compound & symmetry & system & method & calculated band gap [eV] & lab value \\
\hline
trigonal ordered HfS0.5Se1.5 & P3m1, No. 156 & -1.5% biaxial strain parallel to (0001) & LDA & 0.00 & unstrained HfS0.5Se1.5 (alloy, P-3m1): band gap 1.35 eV (300 K, optical absorption edge) \\